compound, symmetry, system, functional, remark, result, measured
BNH₅Br, Cmc2₁, -, HSE06+D3, -, theoretical smallest direct gap 6.682 eV; hole mass (harmonic mean over directions) 1.467 m_e; median energy of the optical transitions 11.06 eV, -
A-type Nd₂O₃, -, -, PBEsol0, -, largest spin moment on one atom 2.822 μB, "ordered moment 1.87 μB (trigonal A-type, ceramic, for Nd, 0.28 K, neutron powder diffraction)"
lanthanum yttrium aluminum oxide LaYAl₂O₆, Pmma, "Pmma ordered phase, 67% dissimilar pairs", DFT (LDA), doubtful, hole mass (harmonic mean over directions) 1.275 m_e, -
W₅Mo₇ intermetallic, P2/m, +2% (001) biaxial strain, r2SCAN-L, -, density of states within about 0.4 eV of the Fermi level 0.555 states/eV per atom, -